{"formula": "Ba3SrSi2S8", "sg": "C2", "xc": "HSE06 hybrid DFT", "enthalpy of formation [eV/atom]": -1.75}
{"formula": "RhNiCu", "sg": "P4mm", "xc": "DFT (PBEsol)", "magnetic moment [μB/atom]": 0.36}
{"formula": "SrO2 (strontium peroxide)", "sg": "Cmcm", "case": "uniaxial [001] strain of +0.75%", "xc": "r2SCAN+D3(BJ)", "remark": "without LO-TO splitting", "highest Γ-point phonon frequency [cm⁻¹]": 890, "observed": "unstrained SrO2 (I4/mmm): highest zone-centre phonon 865 cm⁻¹ (powder, Raman)"}
{"formula": "Zn2SiO4", "sg": "Cmc21", "xc": "r2SCAN+D4", "directionally averaged hole effective mass (harmonic mean) [m0]": 1.117}